Computed values

triclinic Se5S3 [P1] (6 GPa) was studied in HSE06+D3, where its cell length a equals 5.053 angstrom, its b-axis length equals 6.463 angstrom, its length of lattice vector c equals 6.488 angstrom, its crystal density equals 4.617 g/cm3, its mean NN distance equals 2.151 angstrom and its minimum distance from S to its nearest neighbors equals 2.116 angstrom.
tetragonal Rb5AuI4 [I4/mmm] ((001) plane strained biaxially by +1%) was studied in r2SCAN, where its cell length a equals 5.239 angstrom, its length of lattice vector c equals 36.52 angstrom, its crystal density equals 3.750 g/cm3, its mean NN distance equals 3.623 angstrom, its minimum distance from I to its nearest neighbors equals 3.620 angstrom and its longest I–neighbour distance in the first coordination sphere equals 3.723 angstrom.
Measurements on Ni3Ga (Pm-3m) find a = 3.582 Å (ordered Cu3Au type). Within r2SCAN, L12 Ni3Ga is found to have a cell length a of 3.539 angstrom, a crystal density of 9.208 g/cm3 and a mean NN distance of 2.503 angstrom.
In the lab, NaHS (rhombohedral, R-3m) shows a density of 1.79 g/cm³. Within PBEsol, monoclinic NaHS [C2] is found to have a cell length a of 5.919 angstrom, a b-axis length of 6.013 angstrom, a length of lattice vector c of 7.335 angstrom, a crystal density of 1.427 g/cm3, a mean NN distance of 1.839 angstrom and a lattice parameter β (conventional cell) of 91.08 deg.
Measurements on unstrained HfGeO4 (scheelite, I41/a) find a = 4.849 Å (X-ray diffraction). Within r2SCAN, HfGeO4 [I41/a] (+1.2% biaxial strain in the (001) plane) is found to have a cell length a of 4.913 angstrom, a length of lattice vector c of 10.42 angstrom, a crystal density of 8.326 g/cm3, a mean NN distance of 1.842 angstrom, a minimum distance from Hf to its nearest neighbors of 2.152 angstrom and a longest Hf–neighbour distance in the first coordination sphere of 2.251 angstrom.
Measurements on CdGa2S4 (I-4) find a = 5.553, c = 10.172 Å and a density of 4.03 g/cm³ (defect chalcopyrite). Within PBEsol, defect chalcopyrite CdGa2S4 [I-4] is found to have a cell length a of 5.517 angstrom, a length of lattice vector c of 10.18 angstrom, a crystal density of 4.073 g/cm3 and a mean NN distance of 2.319 angstrom.
When Zn3MoN4 (Pmn21) is measured, a = 6.549, b = 5.673, c = 5.311 Å (295 K, diffraction, on the paper's own axes). Within r2SCAN, orthorhombic Zn3MoN4 [Pmn21] is found to have a cell length a of 6.499 angstrom, a b-axis length of 5.622 angstrom, a length of lattice vector c of 5.296 angstrom, a crystal density of 5.974 g/cm3, a mean NN distance of 1.922 angstrom and a minimum distance from Mo to its nearest neighbors of 1.852 angstrom.
Within r2SCAN, cubic AgAl7 [Fm-3m] is found to have a cell length a of 8.020 angstrom, a crystal density of 3.820 g/cm3 and a mean NN distance of 2.836 angstrom.
Within r2SCAN, TiTa3Nb2N6 [R32] is found to have a cell length a of 5.120 angstrom, a length of lattice vector c of 16.55 angstrom, a crystal density of 11.41 g/cm3 and a mean NN distance of 2.189 angstrom.
Li3Sc3Ag3Al2Ga [Imm2] (-0.5% biaxial strain in the (001) plane) was studied in r2SCAN, where its cell length a equals 4.532 angstrom, its b-axis length equals 13.60 angstrom, its length of lattice vector c equals 6.478 angstrom, its crystal density equals 5.016 g/cm3, its mean NN distance equals 2.766 angstrom and its minimum distance from Ga to its nearest neighbors equals 2.763 angstrom.
Within r2SCAN+D3(BJ), monoclinic LuBrI2 [P21/m] is found to have a cell length a of 8.201 angstrom, a b-axis length of 3.915 angstrom, a length of lattice vector c of 9.816 angstrom, a crystal density of 5.736 g/cm3, a mean NN distance of 2.935 angstrom and a lattice parameter β (conventional cell) of 110.9 deg.
Ta2MnVPt4 [Cmmm] was studied in r2SCAN, where its cell length a equals 5.525 angstrom, its b-axis length equals 7.968 angstrom, its length of lattice vector c equals 5.521 angstrom, its crystal density equals 17.06 g/cm3 and its mean NN distance equals 2.754 angstrom.
monoclinic Ru2CoNi2 [C2/m] was studied in PBEsol, where its cell length a equals 4.475 angstrom, its b-axis length equals 2.586 angstrom, its length of lattice vector c equals 10.36 angstrom, its crystal density equals 10.60 g/cm3, its mean NN distance equals 2.504 angstrom and its average distance between Co and its 12 nearest neighbours equals 2.518 angstrom.
Within r2SCAN, orthorhombic FeIr5 [Cmmm] (+1.2% [100] uniaxial strain) is found to have a cell length a of 3.881 angstrom, a b-axis length of 11.41 angstrom, a length of lattice vector c of 3.797 angstrom, a crystal density of 20.08 g/cm3, a mean NN distance of 2.678 angstrom and a minimum distance from Fe to its nearest neighbors of 2.661 angstrom.
Within r2SCAN, rhombohedral Pt2Ag3 [R-3m] is found to have a cell length a of 2.803 angstrom, a length of lattice vector c of 35.69 angstrom, a crystal density of 14.64 g/cm3 and a mean NN distance of 2.803 angstrom.
In4GeSb2Te [I-42m] was studied in r2SCAN, where its cell length a equals 6.479 angstrom, its length of lattice vector c equals 12.97 angstrom, its crystal density equals 5.510 g/cm3 and its mean NN distance equals 2.719 angstrom.
Experiment gives unstrained MgSiN2 (Pna21) a density of 3.12 g/cm³ (X-ray density, X-ray powder diffraction). chalcopyrite MgSiN2 ((001) plane strained biaxially by +2%) was studied in r2SCAN, where its cell length a equals 4.679 angstrom, its length of lattice vector c equals 7.765 angstrom, its crystal density equals 3.141 g/cm3, its mean NN distance equals 1.843 angstrom, its minimum distance from Si to its nearest neighbors equals 1.753 angstrom and its longest Si–neighbour distance in the first coordination sphere equals 1.753 angstrom.
Within r2SCAN, ScHfTi2Sb2 [I4mm] is found to have a cell length a of 3.989 angstrom, a length of lattice vector c of 15.43 angstrom, a crystal density of 7.612 g/cm3, a mean NN distance of 2.860 angstrom and an average distance between Hf and its 5 nearest neighbours of 2.911 angstrom.
Sn2Ge3S2Se3 [R3m] was studied in r2SCAN, where its cell length a equals 3.950 angstrom, its length of lattice vector c equals 54.56 angstrom, its crystal density equals 5.109 g/cm3, its mean NN distance equals 2.659 angstrom, its minimum distance from S to its nearest neighbors equals 2.563 angstrom and its longest S–neighbour distance in the first coordination sphere equals 3.104 angstrom.
Within HSE06, TlScF6 [R-3] (at 5 GPa) is found to have a cell length a of 5.018 angstrom, a length of lattice vector c of 14.83 angstrom, a crystal density of 5.598 g/cm3, a mean NN distance of 2.019 angstrom, a minimum distance from Sc to its nearest neighbors of 2.002 angstrom and a longest Sc–neighbour distance in the first coordination sphere of 2.002 angstrom.
trigonal In2AlN3 [P-3m1] was studied in r2SCAN, where its cell length a equals 3.150 angstrom, its length of lattice vector c equals 7.807 angstrom, its crystal density equals 7.390 g/cm3, its mean NN distance equals 2.204 angstrom, its minimum distance from N to its nearest neighbors equals 2.125 angstrom and its longest N–neighbour distance in the first coordination sphere equals 2.311 angstrom.
Within r2SCAN, orthorhombic Sr3Ga2SnGe [Imm2] is found to have a cell length a of 4.342 angstrom, a b-axis length of 4.866 angstrom, a length of lattice vector c of 19.36 angstrom, a crystal density of 4.819 g/cm3 and a mean NN distance of 2.892 angstrom.
trigonal Cd3ZnS3Te [P3m1] ((0001) plane strained biaxially by -3%) was studied in r2SCAN, where its cell length a equals 4.052 angstrom, its length of lattice vector c equals 14.16 angstrom, its crystal density equals 5.167 g/cm3, its mean NN distance equals 2.488 angstrom, its minimum distance from Zn to its nearest neighbors equals 2.323 angstrom and its longest Zn–neighbour distance in the first coordination sphere equals 2.436 angstrom.
Experiment gives unstrained Ti (P63/mmc) a = 2.95, c = 4.683 Å (293 K). Experiment gives unstrained Ti (α, hexagonal, P63/mmc) a density of 4.5 g/cm³. Within PBEsol, alpha-Ti [P63/mmc] (-1% uniaxial strain along [0001]) is found to have a cell length a of 2.911 angstrom, a length of lattice vector c of 4.540 angstrom, a crystal density of 4.770 g/cm3, a mean NN distance of 2.825 angstrom, a minimum distance from Ti to its nearest neighbors of 2.825 angstrom and a longest Ti–neighbour distance in the first coordination sphere of 2.911 angstrom.